crystal & space group & system & functional & remark & result & experiment \\
\hline
Ca$_2$BiTaO$_6$ & Fm$\bar{3}$m, no. 225 & - & MACE-MPA-0 (machine-learned potential) & without LO-TO splitting & highest phonon wavenumber at q = 0 (without LO–TO splitting) 820 1/cm & - \\
Hf2Zr2NbS10 & P3m1 & +1% biaxial strain in the (0001) plane & rev-vdW-DF2 & - & D(E) averaged from about 0.4 eV below to about 0.4 eV above E$_F$ 0.220 states/eV per atom; energy relative to the unstrained structure 2.180 meV per atom; average in-plane stress (σ$_{xx}$ + σ$_{yy}$)/2 (tensile > 0) 1.575 GPa & - \\
Re$_3$Pt$_{12}$Cu & P4/mmm, no. 123 & - & LDA & - & calculated E$_{gap}$ 0.00 eV & - \\
ordered InP$_{0.4}$As$_{0.6}$ & I$\bar{4}$m2, no. 119 & biaxial ε$_∥$ = +0.8%, (110) plane & PBEsol & - & V/N 27.3 Å³ per atom & - \\
PdCu & R$\bar{3}$m, no. 166 & - & mBEEF & - & calculated E$_{gap}$ 0.00 eV & PdCu (Pm-3m): band gap = 0 eV (metallic, no gap) \\
ordered Ba$_{0.5}$Sr$_{0.5}$Cl$_2$ & P4/mmm, no. 123 & biaxial ε$_∥$ = +2.4%, (110) plane & PBEsol & - & calculated minimum direct energy gap 4.917 eV & - \\
In$_3$Au$_2$Sb$_5$ & C2/m, no. 12 & - & r2SCAN & - & average nearest-neighbor distance at the 6-coordinate Au site 2.841 Å & - \\
FeW$_3$ & Fm$\bar{3}$m, no. 225 & - & r2SCAN & - & magnetic moment 0.54 μB/atom & - \\
Sr$_2$Cu$_2$Al & R$\bar{3}$m, no. 166 & - & PET-OMat-S (machine-learned potential) & without LO-TO splitting & highest phonon wavenumber at q = 0 (without LO–TO splitting) 318 1/cm & - \\
GaTlF6 & R-3 & - & PBEsol & - & Hill-averaged shear modulus G$_H$ 23.64 GPa; Young's modulus E in the Hill approximation 55.51 GPa; elastic stiffness c11 52.20 GPa; elastic stiffness c12 -1.81 GPa; elastic stiffness c13 27.15 GPa & - \\
NaPrRuH$_6$ & F$\bar{4}$3m, no. 216 & - & GAM & - & magnetic moment 0.22 μB/atom & - \\
Am & I4/mmm & - & PBEsol & doubtful & lattice parameter c 4.038 Å; average nearest-neighbor distance ⟨d$_{NN}$⟩ 3.132 Å & - \\
CdSn3S3Te & R3m & - & PET-OMat-S (machine-learned potential) & - & ΔH$_f$ -0.35 eV atom⁻¹ & - \\
WTi5Al2 & P-4m2 & - & HSE06 & - & calculated E$_{gap}$ 0.00 eV & - \\
silica & P2$_1$/c, no. 14 & biaxial ε$_∥$ = -3%, (001) plane & BKS (force field) & doubtful & V/N 14.0 Å³ per atom & unstrained SiO2 (P3221): volume = 12.55 Å³/atom (diffraction) \\
SrMg$_6$Al$_2$ & P4/mmm, no. 123 & - & vdW-DF-cx & without LO-TO splitting & highest phonon wavenumber at q = 0 (without LO–TO splitting) 328 1/cm & - \\
Sc$_2$FeCo$_3$ & R$\bar{3}$m, no. 166 & - & WC & - & calculated E$_{gap}$ 0.00 eV & - \\
HfTi$_3$CrC$_5$ & R3m, no. 160 & - & PET-OMat-S (machine-learned potential) & - & incompressibility 247 GPa & - \\
TaW$_3$Se$_8$ & Pmm2, no. 25 & - & r²SCAN+D3(BJ) & - & ΔH$_f$ -0.68 eV atom⁻¹ & - \\
CdSnF$_6$ & R$\bar{3}$, no. 148 & - & PBEsol & - & ΔH$_f$ -2.38 eV atom⁻¹ & - \\
ordered Ga$_{0.125}$Al$_{0.875}$P$_{0.25}$As$_{0.75}$ & Pm, no. 6 & biaxial ε$_∥$ = +1%, (100) plane & GLLB-SC & - & conduction-band effective mass 0.38 mₑ & - \\
HgGeTe & P3m1, no. 156 & - & rVV10 & - & lowest Γ-point phonon frequency excluding acoustic modes (imaginary reported as negative) 53.26 1/cm & - \\
HfNbGe$_2$ & P$\bar{6}$m2, no. 187 & at 5 gigapascals & HSE12 & - & D(E) averaged from about 0.2 eV below to about 0.2 eV above E$_F$ 0.347 states/eV per atom; mean Fermi velocity ⟨v$_F$⟩ 7.528 10⁵ m/s & - \\
ScLiO$_2$ & P6$_3$/mmc, no. 194 & - & r2SCAN & - & ΔH$_f$ -3.11 eV atom⁻¹ & - \\
TiS2Br2 & C2/m & - & HSE06+D3 & - & mass density 3.671 g/cm³; average nearest-neighbor distance ⟨d$_{NN}$⟩ 2.319 Å; lattice parameter a 6.560 Å; b-axis lattice constant 11.45 Å; lattice parameter c 7.056 Å; ∠(a, c) of the conventional cell 111.9 degrees & - \\
Cr2Te2ClI & Pmm2 & on the lattice of Cr2Se2ClI & rev-vdW-DF2 & - & D(E) averaged from about 0.2 eV below to about 0.2 eV above E$_F$ 0.198 states/eV per atom; degree of spin polarisation around E$_F$ 77.23 %; largest single-site spin moment (m$_{max}$) 3.006 μB & - \\
Mn2BiSb3 & Fmm2 & on the lattice of Ti2BiSb3 & HSE06 & - & magnetic moment 1.26 μB/atom & - \\
Mn$_2$Ga$_3$ & P4/m, no. 83 & ferromagnetically ordered & PBEsol & - & calculated E$_{gap}$ 0.00 eV & - \\
GaAl$_2$Se$_3$ & C2/m, no. 12 & - & SevenNet-0+D3(BJ) (machine-learned potential) & - & V/N 24.2 Å³ per atom & - \\
Ge3Sn3Si2 & Cm & +1% biaxial strain in the (001) plane & HSE06 & - & calculated minimum direct energy gap 0.759 eV; energy relative to the unstrained structure 1.761 meV per atom; average in-plane stress (σ$_{xx}$ + σ$_{yy}$)/2 (tensile > 0) 1.139 GPa & - \\
B$_2$AsN & R3m, no. 160 & - & HSE06 & - & ΔH$_f$ 0.05 eV atom⁻¹ & - \\
Ba$_2$VInAl$_2$S$_8$ & P$\bar{4}$2m, no. 111 & - & LDA & - & magnetic moment 0.14 μB/atom & - \\